HSE03 run on Ga2 Se1 Te1 (space group R3m), -1.5% isotropic strain within the (0001) plane finished: calculated smallest direct gap = 1.577 eV; vs measured: GaTe0.5Se0.5 (alloy, monoclinic, C2/m): band gap = 1.8 eV (nanostructure, photoluminescence)
r²SCAN+D3(BJ) run on Al2 N1 P1 (space group Pmc2₁), under an applied pressure of 4 GPa finished: calculated smallest direct gap = 1.185 eV